Computed values

A Pt substitutional on Pd in NiPdSi [P-62m, #189] (16.7% Pt) was studied in DFT-LDA, where its N(E) within ~0.4 eV of E$_{F}$ equals 0.231 states/eV per atom. MgLa2O4 [I4/mmm] was studied in PBE+D3+U (remark: doubtful), where its directionally averaged hole effective mass (harmonic mean) equals 1.761 m₀. Within DFT (PBEsol), a neutral Ge-on-N antisite defect (site 2 of 2) in β-germanium(IV) nitride (28-atom cell) is found to have an average nearest-neighbor outward relaxation at the defect site of 0.402 Å and a largest displacement magnitude among host-lattice atoms of 0.402 Å. The (100) surface of WCrSi4 [C2/m] (11.5 Å film) was studied in DFT (PBE) (remark: doubtful), where its work function φ equals 4.35 eV. Within PET-OMAD-S (machine-learned potential), Ga$_{2}$InN$_{3}$ [Cm, #8] is found to have an atomic volume of 12.7 Å^3/atom. A neutral Zn vacancy (site 1 of 2) in ordered Mg$_{0.4}$Zn$_{0.6}$O [I-4m2, #119] (50-atom cell) was studied in DFT (PBEsol), where its total spin moment per cell equals 1.967 μ_B and its largest atomic spin magnetic moment equals 0.224 μ_B. Within DFT-LDA, a F substitutional on O (next to 2 Hf and 1 Nb) in NbHf$_{2}$TiO$_{8}$ [C2/m, #12] (12.5% F) is found to have a cell parameter a of 9.346 Å, a b-axis length of 6.219 Å, a c of 4.746 Å, an average distance from the impurity site to the 3 nearest atoms of 2.153 Å and a ΔV/V (per-atom volumes) of -0.125 %. A neutral Ru vacancy in ruthenium monoaluminide [P4/mmm, #123] (under -2.4% of biaxial strain in the (001) plane, 32-atom cell, Al-rich) was studied in DFT (PBEsol), where its energy of formation equals 0.36 eV. ordered Ga$_{0.5}$Al$_{0.5}$P(11-20) [R3m, #160] (3.9 Å film) was studied in HSE06@PBE, where its ionization energy equals 6.31 eV. Within DFT (PBEsol), In3Ga3PAs5 [R3] is found to have a cell parameter a of 7.120 Å and a c of 20.44 Å. Within WC, the (10-11) surface of In2S3 [R-3c] (8.2 Å film) is found to have an electron affinity (EA) of 5.35 eV. Within r2SCAN meta-GGA, a neutral N vacancy (site 2 of 4) in Al$_{5}$ScN$_{6}$ [R3, #146] (24-atom cell) is found to have an average nearest-neighbor outward relaxation at the defect site of -0.029 Å and a largest displacement magnitude among host-lattice atoms of 0.141 Å. A two-dimensional crystal of SnGePI [Pmn2$_{1}$, #31] (1 layer) was studied in SevenNet-l3i5 (machine-learned potential) (remark: doubtful: it includes the strain energy of another functional's geometry), where its enthalpy of formation equals -0.17 eV atom⁻¹. Within DFT (PBEsol), a Te substitutional on I in PtCs$_{2}$IBr$_{3}$ [Amm2, #38] (1 in 4) is found to have a substitution energy E$_{sub}$ of 1.85 eV. Within PET-OMat-S+D3(BJ) (machine-learned potential), ruthenium disulphide(100) [Pnnm, #58] (11.3 Å film) is found to have a surface formation energy of 1.99 J/m2. tungsten diphosphide(010) [Cmc2$_{1}$, #36] (11.2 Å film) was studied in DFT (PBE), where its average distance from each atom to its closest neighbor equals 2.291 Å, its film thickness t from the outermost nuclear positions equals 10.22 Å and its minimum interatomic distance equals 2.156 Å. Within DFT (PBE), Zr$_{3}$AuCu$_{2}$Cs$_{3}$N$_{6}$ [C222, #21] (remark: doubtful: the gap is so narrow that the bands may be inverted) is found to have a directionally averaged hole effective mass (harmonic mean) of 1.534 m₀. Within DFT (PBE), the (010) surface of ZrPtSi2 [Pmc21] (13.9 Å film) (remark: doubtful: it includes the strain energy of another functional's geometry) is found to have a surface formation energy of 2.32 J/m2. Within BLYP, an In substitutional on Si (site 5 of 5) in ordered Si$_{0.5}$Sn$_{0.5}$ [Cm, #8] (1 in 15) (remark: doubtful: it includes the strain energy of another functional's geometry) is found to have a substitution energy E$_{sub}$ of 0.14 eV. Within rev-vdW-DF2, ZrNCl [R-3m] is found to have an atomic volume of 17.3 Å^3/atom. In experiments on it, the volume is 17.29 Å³/atom (diffraction). Within DFT (PBE), a neutral Ti vacancy in TiZrHfN$_{3}$ [P3m1, #156] (24-atom cell, from the pure elements) is found to have an energy of formation of 2.96 eV. Mn3Cu2AuSn2 [Pm] was studied in AM05, where its net spin moment equals 1.17 μB per atom. Within DFT-LDA, NiCo$_{2}$Fe$_{3}$ [P4/mmm, #123] (remark: doubtful) is found to have a N(E) within ~0.4 eV of E$_{F}$ of 1.814 states/eV per atom, a spin polarisation in the vicinity of the Fermi level of -35.51 % and a largest atomic spin magnetic moment of 2.596 μ_B. ordered Zr$_{0.75}$Ti$_{0.25}$C [Pm-3m, #221] was studied in rSCAN, where its N(E) within ~0.4 eV of E$_{F}$ equals 0.142 states/eV per atom.